Calculated properties

Crystal & Symmetry & System & experiment & Method & Result \\
\hline
1T-HfSe2 & P-3m1 & - & - & r2SCAN+rVV10 & volume 25.2 Å³/atom \\
As$_{9}$F & R3 & - & - & DFT-HSE06 & theoretical band gap 1.95 eV \\
Fe$_{2}$GeO$_{5}$ & Pbam & - & - & DFT-HSE06 & theoretical band gap 3.72 eV \\
LaCo$_{4}$Ni & P$\bar{6}$m2 & - & - & DFT-r2SCAN & energy of formation 0.02 eV/atom \\
La5Sb4P & R-3m & - & - & r2SCAN+rVV10 & energy of formation -1.56 eV/atom \\
CuInZrTe$_{4}$ & Cmcm & - & - & r2SCAN+rVV10 & volume 30.3 Å³/atom \\
SnS$_{3}$ & P2$_{1}$/m & - & - & DFT-HSE06 & theoretical band gap 1.03 eV \\
Cr$_{2}$Se$_{2}$S & Pbcn & couplings: orders-hse06, transition: Curie, tesla: 5 & - & classical Monte Carlo in a field (on HSE06's couplings and r2SCAN+rVV10's moments) & peak entropy change in 5 T 4.6 J/(kg K); peak entropy change in 5 T per volume 25 mJ/(cm³ K) \\
CuSe & Pmmn & ISPIN = 1 & CuSe (P63/mmc): formation enthalpy -33.5 kJ/mol (powder, 298.15 K, EMF) & r2SCAN+rVV10 & energy of formation -0.12 eV/atom \\
Pd8InBi2 & Immm & - & - & DFT-r2SCAN & density 11.80 g/cm³; energy above competing phases 25 meV/atom; cohesive energy 3.94 eV/atom; states at Fermi level 0.33 per eV per atom \\
HoCCl$_{6}$ & P$\bar{1}$ & - & - & r2SCAN+rVV10 & volume 24.3 Å³/atom \\
BaZn4O5 & I-4 & - & - & DFT-r2SCAN & theoretical band gap 1.94 eV \\
Sc2S9 & C2/c & - & - & r2SCAN+rVV10 & theoretical band gap 0.97 eV \\
SbAsS$_{3}$(001) surface & Pnma & - & - & r2SCAN+rVV10 & ionization energy 5.70 eV \\
triclinic KZn2Po2 & P-1 & - & - & DFT-r2SCAN & density 5.89 g/cm³; energy above competing phases 99 meV/atom; cohesive energy 2.09 eV/atom \\
ZrB$_{3}$ & P$\bar{3}$1m & - & - & DFT-r2SCAN & density 5.30 g/cm³; energy above competing phases 95 meV/atom; cohesive energy 6.77 eV/atom; states at Fermi level 0.11 per eV per atom \\